We ran strained cells' levels (r2SCAN, without spin-orbit coupling) on CuCdAlS3 (No. 8) and found that its deformation potential E_def of the valence band is 1.4 eV.
We ran r2SCAN+rVV10 on Li5ReN4 (Pmmn) and found that its volume per atom is 11 Å³/atom.
When Na2CaBi2Nb4O15 (No. 36) is calculated with DD-r2SCANH with spin-orbit coupling, the calculated E_gap is 4.4 eV.
When SmZnSn (No. 194) is calculated with r2SCAN, for the best-conducting or the mean polarisation (remark: above a zero of ε1 at 0.46 eV that is too damped to count), the first plasmon energy Ep (best-conducting or mean polarisation) is 13.49 eV.
We ran Boltzmann equation in r2SCAN on zircon-type ScVO4 and found that its fractional contribution of intermode tunnelling to κph at room temperature from the phonon Boltzmann equation in r2SCAN is 19.40 %, its κL anisotropy (max/min) at room temperature from the r²SCAN phonon BTE is 1.04, its lattice thermal conductivity along the least conductive direction at room temperature (BTE, r2SCAN) is 3.79 W/m·K, its ⟨Γ/ω⟩ (phonon BTE, r2SCAN, 300 K) is 3.95 % and its isotropic average of the lattice thermal conductivity tensor at room temperature (Boltzmann transport, r2SCAN meta-GGA) is 3.90 W/m·K.
When Sr4Nb2O9 (No. 176) is calculated with r2SCANh, the total (electronic + ionic) dielectric constant is 17.
We ran DFT-HSE06 on CuVO3 (C2/c) and found that its volume per atom is 13 Å³/atom.
When Ag4O3 (No. 141) is calculated with DFT-r2SCAN, the volume per atom is 16 Å³/atom.
When betaII-Li2FeSiO4 is calculated with r2SCANh, the calculated E_gap is 2.9 eV.
We ran DFT-r2SCAN on Mg3Ag6Zn (No. 99) and found that its ΔHf is -0.1 eV per atom.
We ran DFT-r2SCAN on Mg3WO6 (R-3) and found that its ΔHf is -2.7 eV per atom.
We ran Boltzmann equation in the hybrid HSE06 on In3GeO6 (Cmc21) (remark: without scattering by electrons; metallic, and in good metals electrons carry most of the heat; the lattice part leaves out scattering by electrons, so may be too high) and found that its electronic part of the thermal conductivity (WF law, r2SCAN, 300 K) is 23.00 W/m·K, its max-to-min anisotropy ratio of the phonon thermal conductivity at room temperature from HSE06 BTE calculations is 1.24, its κL along the lowest-κ direction at room temperature (HSE06, BTE) is 2.66 W/m·K and its Tr(κph)/3 at room temperature at the HSE06 level is 3 W/m·K.
We ran DFT-r2SCAN on MgGeO3 (R3c) and found that its calculated smallest direct gap is 3.68 eV. In the lab, MgGeO3 (Pbca) shows an optical gap of 5.68 eV (polycrystal, 295 K, diffuse reflectance).
When YSc2Sb (Cmcm) is calculated with DFT-r2SCAN, the volume per atom is 26 Å³/atom.
When the (114) surface plane of Li2ZnSnSe4 (No. 82) is calculated with r2SCAN+rVV10, the surface energy γ is 0.6 J m-2.
We ran r2SCAN+rVV10 on the (102) surface of CuGaTeS (I212121) and found that its surface energy γ is 0.5 J m-2.